{"formula": "As1 Ba1 Ce1 Na1 O6", "sg": "F-43m, #216", "case": "neutral Ce on the Ba site, cell size N_atoms = 40", "xc": "PBEsol", "mean radial shift ⟨Δr⟩ of the defect's first neighbours (negative if inward) [Å]": -0.113, "max. displacement of host atoms [Å]": 0.438}
{"formula": "Al1 Ni1", "sg": "P4/mmm, #123", "xc": "PBEsol", "volumetric mass density [g/cc]": 6.068, "mean distance to the closest neighbouring atom [Å]": 2.479, "average nearest-neighbor distance around Al (CN = 12) [Å]": 2.604, "average nearest-neighbor distance around Ni (CN = 12) [Å]": 2.604, "lab value": "Al1 Ni1 (B2, Pm-3m): density 5.9 g/cm³ (approximate)"}
{"formula": "ordered Hf0.5Zr0.5Al3", "sg": "I4mm, #107", "case": "(100)-oriented surface, 8.0 Å thick film", "xc": "PBE", "remark": "doubtful: it includes the strain energy of another functional's geometry", "E_surf [J/m^2]": 1.7}
{"formula": "2H-AlN", "case": "(10-10)-oriented surface, 8.1 Å thick film", "xc": "PBEsol", "ionization potential (IP) [eV]": 5.7, "lab value": "AlN (P63mc): ionisation energy 9.5 eV (air-exposed epitaxial film, unchanged after sputter and anneal, synchrotron ARUPS)"}
{"formula": "B4 Co2 Mo1", "case": "(001)-oriented film, thickness ≈ 12 Å, Ni substituted for the outermost Co", "xc": "PBEsol", "mean distance to the closest neighbouring atom [Å]": 1.920, "separation of the outermost nuclei along the surface normal [Å]": 10.64, "nearest-neighbor distance between a substituted site and the rest of the film [Å]": 1.987}
{"formula": "S1 Sb2 Se1 Te1", "sg": "R3m, #160", "xc": "PBE+D3(BJ)", "formation enthalpy [eV per atom]": -0.2}
{"formula": "beta-InSe", "case": "neutral In vacancy, cell size N_atoms = 32", "xc": "PBE+D3", "remark": "doubtful", "calculated largest gap near EF [eV]": 0.235, "lab value": "undoped InSe (P63/mmc): band gap 1.34 eV (12 K, photoluminescence)"}
{"formula": "ordered Ba0.5Ca0.5ZrO3", "sg": "Fm-3m, #225", "xc": "MACE-MPA-0+D3(BJ) (machine-learned potential)", "G_Hill [GPa]": 87.33, "modulus of elasticity (Hill average) [GPa]": 222.0, "max. Γ phonon freq. (computed cell) [cm⁻¹]": 818.0, "VRH Poisson's ratio": 0.271, "longitudinal wave speed cL in a polycrystal [km/s]": 7.346, "speed of sound (shear waves, polycrystal) [km/s]": 4.116}
{"formula": "cubic diamond (C)", "case": "(111)-oriented surface, 16.5 Å thick hydrogen-passivated film", "xc": "PBE+D3(BJ)", "ionization potential (IP) [eV]": 3.5}
{"formula": "C3 N1 Zr4", "sg": "R-3m, #166", "case": "neutral N on the C site (site 1 of 2), 32-atom supercell, elemental reference states", "xc": "PBEsol", "remark": "doubtful: it includes the strain energy of another functional's geometry", "formation energy E_f [eV]": -2.1}
{"formula": "hexagonal GeO2", "case": "(0001)-oriented surface, 5.8 Å thick film", "xc": "HSE06@PBE", "calculated band gap Eg [eV]": 3.8, "lab value": "bulk GeO2 (hexagonal, quartz type, P3121): band gap 6.6 eV"}
{"formula": "Cd1 Hg2 Te3", "sg": "P3m1, #156", "case": "(11-20)-oriented surface, 9.2 Å thick film", "xc": "LDA", "calculated Eg (direct) [eV]": 1.036}
{"formula": "ordered Al1.5Ga0.5O3", "sg": "R3, #146", "case": "Sn on the Al site (site 3 of 3), substitution level 1/12", "xc": "PBEsol", "calculated largest gap near EF [eV]": 3.218, "calculated ε(lowest unoccupied) − ε(highest occupied) [eV]": 0.000, "lab value": "Al1.5Ga0.5O3 (alloy, R-3c): band gap 7.88 eV (film, XPS energy-loss onset)"}
{"formula": "ordered In0.5Sc0.25Al0.25N", "sg": "Cm, #8", "case": "(010)-oriented surface, 3.4 Å thick film", "xc": "HSEsol", "electron affinity χ [eV]": 3.0}
{"formula": "WHfMo2S5Se3", "sg": "Pm", "xc": "SevenNet-l3i5 (machine-learned potential)", "remark": "doubtful: it includes the strain energy of another functional's geometry", "alloy formation enthalpy from the Pm parent compounds WMo3S5Se3 and WHf3S5Se3 [meV per atom]": 24.81}
{"formula": "Cd1 Se1", "case": "(110)-oriented film, slab thickness of about 9 Å", "xc": "HSE06@PBE", "calculated band gap Eg [eV]": 2.1}